Computed values

MgAu5Bi (P4/mmm) | OFR2 | average DOS within approximately ±0.4 eV of the Fermi level 0.359 states/eV per atom
orthorhombic Ti₃TaC₃ (Cmcm, no. 63) | HSE06 | cell volume per atom 11.5 A^3/atom
tetragonal TiNbCN (I4₁md, no. 109) | r2SCAN+SOC | average DOS within approximately ±0.2 eV of the Fermi level 0.331 states/eV per atom
trigonal Fe₃Al₂Si (P3̄m1, no. 164) | optB88-vdW (remark: doubtful: the run may have ended in a false, metastable or unconverged electronic or spin state) | average DOS within approximately ±0.4 eV of the Fermi level 0.978 states/eV per atom | largest single-site spin moment (m_max) 0.001 μB
(010) orthorhombic V₂Ru surface (Cmcm, no. 63), 12.6 Å thick film | vdW-DF | WF 4.22 eV
tetragonal PbSe₂ (I4/mcm, no. 140) | HSE06 | calculated widest band gap in the vicinity of the Fermi level 0.306 eV | calculated energy gap between occupied and unoccupied states 0.306 eV
(010) monoclinic Ta₃Nb₂VC₆ surface (C2/m, no. 12), 14.0 Å thick film | BEEF-vdW | WF 4.12 eV
(001) monoclinic Co₂PdNi₆ surface (C2/m, no. 12), 14.2 Å thick film | LDA | WF 4.36 eV
triclinic BiNbO₄, Mo_Nb center (site 2 of 2), 1/4 substitution | HSE06 (remark: doubtful: it includes the strain energy of another functional's geometry) | energy of substitution 3.98 eV
(112̄0) trigonal HfTiInN surface (P3̄m1, no. 164), 7.9 Å thick film | PET-MAD-S 1.6 (machine-learned potential) | surface energy γ 1.91 J m⁻²
monoclinic La₂Ag₂Al₃ (C2/m, no. 12) | LDA | average DOS within approximately ±0.4 eV of the Fermi level 0.634 states/eV per atom
tetragonal ordered Zr₀.₅Ti₁.₅Ru (P4/mmm, no. 123), Mg_Ti center (13-fold site), 1/12 substitution | r²SCAN | energy of substitution 0.81 eV
tetragonal Co₅NiS₈ (I4̄m2, no. 119) | HISS | average DOS within approximately ±0.4 eV of the Fermi level 0.288 states/eV per atom
cubic EuPt₄In (F4̄3m, no. 216), La_Eu center, 1/4 substitution | PBEsol | unit cell dimension a 7.595 angstrom | mean dopant–neighbour distance over the 16 closest atoms 3.206 angstrom | volume change per atom 0.623 %
orthorhombic Y₂AuZn₃Ga₄ (C222, no. 21) | HSE06 | average DOS within approximately ±0.4 eV of the Fermi level 0.276 states/eV per atom
monoclinic Co₅NiB₂ (C2, no. 5) | PET-OMat-S (machine-learned potential) (remark: doubtful: the cell's symmetry or starting geometry may have kept it from a lower structure) | enthalpy of mixing ΔH_mix from the I4̄2m end members Ni₃B and Co₃B 15.06 meV/atom
LaSbO4 (I41/a), (001) surface, 11.6 Å film | r²SCAN | surface energy γ 0.88 J m⁻²
A15 Mo₃Ge, Vac_Mo⁰ center, 32-atom cell, Ge-rich growth conditions | PBEsol | defect formation enthalpy ΔH_f 1.73 eV
Ti2AlN (P63/mmc), Si substituting for Al, 12.5% Si | PBEsol | average DOS within approximately ±0.4 eV of the Fermi level 0.433 states/eV per atom
trigonal Sr₃TaGa₂O₉ (P3̄m1, no. 164), Si_Ga center, 1/4 substitution | PET-OMat-S (machine-learned potential) | energy of substitution -4.28 eV
trigonal RbCoBiCl₆ (P312, no. 149) | PBEsol (remark: doubtful: two programs disagree under PBEsol) | lowest zone-centre optic mode frequency (negative when imaginary) -193.7 cm^-1
(111) cubic YbIn₃ surface (Pm3̄m, no. 221), 5.3 Å thick film | PBEsol | surface energy γ 0.77 J m⁻²
VIr2 (I41/amd), (001) surface, 5.8 Å film | v2-sregTM | average DOS within approximately ±0.2 eV of the Fermi level 1.282 states/eV per atom | spin polarisation of the electronic states near the Fermi level 2.87 % | largest single-site spin moment (m_max) 0.157 μB
MgRh2Pt (P4/mmm), Cu substituting for Rh, 1 in 16 | HISS | average DOS within approximately ±0.4 eV of the Fermi level 0.454 states/eV per atom
(100) tetragonal ordered In₀.₈Ga₀.₂As surface (I4̄m2, no. 119), 8.5 Å thick film | HISS | calculated min. direct gap 1.704 eV; vs observed: In0.8Ga0.2As (alloy, zinc blende, F-43m): band gap = 0.55 eV (film, 77 K, photoluminescence)
(100) tetragonal Ba₂AgSbO₆ surface (I4/m, no. 87), 11.2 Å thick film | PBEsol | CBM depth below vacuum 5.40 eV
MgTi4S8 (R-3m), Se substituting for S (4-fold site), 12.5% Se | GFN1-xTB (tight binding) | average DOS within approximately ±0.4 eV of the Fermi level 1.866 states/eV per atom
orthorhombic Y₅Ge₃ (Fmmm, no. 69), Vac_Ge⁰ center (9-fold site), simulation box of 32 atoms | r²SCAN | average displacement of first-nearest-neighbor atoms away from the defect site 0.003 angstrom | largest displacement magnitude among host-lattice atoms 0.044 angstrom
tetragonal Ba₂ZnGa₄Ge₃ (P4̄m2, no. 115), Zn_Ga⁰ center (site 3 of 3), simulation box of 30 atoms | HSE06 | average DOS within approximately ±0.4 eV of the Fermi level 0.251 states/eV per atom
Bi2SiO5 (Cmc21) | r2SCAN+D3(BJ)-ATM | calculated widest band gap in the vicinity of the Fermi level 3.312 eV | calculated energy gap between occupied and unoccupied states 3.312 eV
cubic Laves phase LaCo₂ | r²SCAN (remark: doubtful: two programs disagree under PBEsol) | spin polarisation of the electronic states near the Fermi level -48.75 %
alpha-NiMoO₄ (C2/m, no. 12), As_Ni center (site 2 of 2), 1/4 substitution | PBEsol+DMFT | largest local d moment surviving at long times in the paramagnet 1.856 μB | maximum short-time (τ = 0) d-shell moment 1.907 μB